| Compound | Space group | Case | experimental value | Method | Remark | Result |
|---|---|---|---|---|---|---|
| tetragonal I2 Zn1 | P4_2/nmc, no. 137 | - | - | LDA | - | average volume per atom 33.2 Å^3/atom |
| α-cristobalite SiO2(001) surface | - | t_film = 5.3 Å | SiO2 (amorphous): ionisation energy = 9.4 eV | PBEsol | - | ionisation energy 7.93 eV |
| rhombohedral Mo1 Re3 S4 Te4 | R3m, no. 160 | Cl_S center (next to 3 Re), sublattice concentration 1/8 | - | r²SCAN | - | electronic density of states near the Fermi level (within about 0.4 eV) 0.183 states/eV per atom |
| rock-salt HfC(001) surface | Fm-3m, no. 225 | t_film = 20.9 Å | HfC (phase not stated): mean surface energy = 1.825 J/m² (1773 K, multiphase equilibrium) | PBEsol | doubtful: it includes the strain energy of another functional's geometry | surface energy γ 1.99 J/m^2 |
| trigonal Ga4 S1 Se2 Te1 | P3m1, no. 156 | neutral Vac_Te center, 32 atoms per supercell | - | r²SCAN+D3(BJ) | - | average outward displacement of the defect's nearest neighbors -0.303 Å; maximum host-atom displacement 0.323 Å |
| orthorhombic As3 Ga5 P2(100) surface | Imm2, no. 44 | t_film = 3.9 Å | bulk GaAs0.6P0.4 (alloy, F-43m): band gap = 1.91 eV (300 K) | HSE06@PBE | - | computed VBM–CBM gap 2.33 eV |
| rhombohedral Pt1 Rh1 | R-3m, no. 166 | Ni_Pt center, 25% Ni doping | - | PBE | doubtful | net spin magnetic moment per cell 2.007 μB |
| trigonal In2 Li1 | P-3m1, no. 164 | Ga_Li center, 11.1% Ga doping | - | PBE | doubtful: the k-mesh, or the interpolation on it, may be too coarse | electronic density of states near the Fermi level (within about 0.4 eV) 0.421 states/eV per atom |
| orthorhombic H4 Hf1 Zr1 | Imma, no. 74 | neutral Vac_H center (next to 6 H, 3 Hf and 1 Zr), 24 atoms per supercell | - | r²SCAN | - | average outward displacement of the defect's nearest neighbors -0.014 Å; maximum host-atom displacement 0.038 Å |
| hexagonal Mo1 Pt1 | P-6m2, no. 187 | neutral Vac_Mo center, -1% biaxial strain in the (0001) plane, 36-atom supercell | - | PBEsol | - | electronic density of states near the Fermi level (within about 0.4 eV) 0.810 states/eV per atom |
| L12 TaCo3 | Pm-3m | neutral Co-on-Ta antisite, 32-atom cell | - | PBEsol | doubtful | electronic density of states near the Fermi level (within about 0.4 eV) 1.013 states/eV per atom; spin polarization near E_F -35.14 % |
| monoclinic Ga8 S3 Se5 | Cm, no. 8 | neutral S_i center, supercell size: 32 atoms, reference: pure elements | - | LDA | doubtful: it includes the strain energy of another functional's geometry | formation energy 0.10 eV |
| SnSiGe2 | R3m | (11-20) surface, 6.2 Å film, hydrogen-capped | - | optB88-vdW | - | computed VBM–CBM gap 1.35 eV |
| hexagonal Au1 Sc1 Si1 | P-62m, no. 189 | - | - | vdW-DF2 | - | electronic density of states near the Fermi level (within about 0.4 eV) 0.299 states/eV per atom |
| CuBiOTe | P4/nmm | (100) surface, 6.0 Å film | - | PBEsol | doubtful | electronic density of states near the Fermi level (within about 0.2 eV) 0.136 states/eV per atom |
| tetragonal Ca1 Cd1 O2 | P-4m2, no. 115 | neutral Vac_Ca center, 32 atoms per supercell | - | LDA | - | net spin magnetic moment per cell 2 μB; largest atomic spin magnetic moment 0.345 μB |